| compound | space group | functional | volume per atom [Å^3/atom] | lab value |
|---|---|---|---|---|
| CsF | F-43m | PBE+SOC | 35.8 | CsF (Fm-3m): volume 27.11 Å³/atom (diffraction) |